First-principles data

Li2TlAsO4 (I-42m)
functional: DFT-LDA
mean electronic dielectric constant ε∞: 4.062
directionally averaged long-wavelength refractive index: 2.016
extraordinary minus ordinary refractive index: -0.017

Ti3Mg2 (R-3m)
functional: r2SCAN-L
DOS near EF (about ±0.2 eV): 1.124 states/eV per atom
spin polarization near EF: -0.13 %
maximum atom-resolved spin moment: 0.811 Bohr magnetons

TlCdFI2 (P2_1/m), in the unit cell of TlCdFBr2
functional: r2SCAN+rVV10
remark: without LO-TO splitting
highest-frequency Γ mode without LO–TO splitting: 342 1/cm

N (C2/c), +1% uniaxial strain along [001]
functional: revPBE0
calculated smallest valence-to-conduction band gap at the same k-point: 10.54 eV
experiment: N2 (Pa-3): optical gap = 8.5 eV (film, 6 K, VUV absorption)

YPt3B2 (P6/mmm)
functional: AM05
remark: doubtful: it includes the strain energy of another functional's geometry
ΔEf: -0.59 eV/atom

ordered Mg0.5Zn0.5S (P-4m2)
functional: DFT (r2SCAN)
atomic volume: 21.0 A^3/atom

ordered Cs0.5Na0.5MgAs (P4mm)
functional: DFT-LDA
elastic-constant Debye temperature TD: 201.4 K

In4BAs4Sb (R3m)
functional: hybrid DFT (HSE06)
atomic volume: 26.4 A^3/atom

LaCuSb (P6_3/mmc)
functional: r2SCAN+rVV10
calculated band-gap energy: 0.00 eV

NbNiCo4 (F-43m)
functional: MACE-MPA-0 (machine-learned potential)
lowest zone-centre optic mode frequency (negative when imaginary): 84.88 1/cm

In3Ga4P6As (R3m), (0001) in-plane biaxial strain of -3%
functional: DFT (PBEsol)
atomic volume: 21.7 A^3/atom

ordered Y2S2.5Te0.5 (C2/m)
functional: PET-OMAD-S (machine-learned potential)
isotropic shear modulus μ (Hill approximation): 25.47 GPa
aggregate Young's modulus Y (VRH): 63.48 GPa
isotropic Poisson ratio (VRH): 0.246
vL (polycrystal): 4.327 km/s
transverse elastic wave velocity in the polycrystal: 2.511 km/s
elastic-constant Debye temperature TD: 278.4 K

Y3CuZrS7 (P6_3mc)
functional: r2SCAN+SOC
remark: doubtful: it includes the strain energy of another functional's geometry
ΔEf: -1.97 eV/atom

IrRhCdPb (F-43m)
functional: rSCAN
ΔEf: 0.08 eV/atom

TeO3 (R-3c), at 8 GPa
functional: DFT (PBEsol)
remark: without LO-TO splitting
highest-frequency Γ mode without LO–TO splitting: 829 1/cm

ordered ZnSn0.5Ge0.5N2 (I-4), uniaxial strain ∥ [001]: -1%
functional: DFT (r2SCAN)
E(ε) − E(0): 0.505 meV per atom
axial stress under uniaxial loading (tensile positive): -1.289 GPa

TaO (Fm-3m)
functional: DFT (r2SCAN)
a-axis length: 4.473 angstrom
ρ_calc: 14.62 g/cm3
mean NN distance: 2.237 angstrom
mean separation ⟨d⟩ between oxygen and its 6 closest neighbors: 2.237 angstrom
experiment: a = 4.422 Å (NaCl type)

Cu2TiAs2 (P-3m1)
functional: r2SCAN+D3(BJ)+SOC
DOS near EF (about ±0.2 eV): 0.222 states/eV per atom

Sr2Y (R-3m)
functional: DFT (r2SCAN)
atomic volume: 46.0 A^3/atom

K2LiIrBr6 (P-3m1)
functional: DFT (PBEsol)
atomic volume: 29.0 A^3/atom

Ti2SSe2Te (P3m1)
functional: PBEsol+SOC
DOS near EF (about ±0.2 eV): 0.401 states/eV per atom

Cs2MgI2Cl2 (I4/mmm), uniaxial strain ∥ [100]: -1.5%
functional: hybrid DFT (HSE06)
calculated band-gap energy: 4.48 eV

alpha-Bi2O3, under an applied pressure of 15 GPa
functional: DFT (r2SCAN)
distance from oxygen to the furthest atom in its first coordination sphere: 2.394 angstrom
relative volume change: -14.71 %

CuAlO2 (R-3m)
functional: SevenNet-0 (machine-learned potential)
ΔEf: -1.86 eV/atom